Computed values

r2SCAN predicts that Pd2CuIn intermetallic (I4/mmm) has a volume per atom of 15 Å³ per atom.
MACE-MPA-0+D3(BJ) (machine-learned potential) predicts that orthorhombic CuGeO3 (remark: not the ground state) has a volume per atom of 12 Å³ per atom. As measured, it has a volume of 11.95 Å³/atom (diffraction).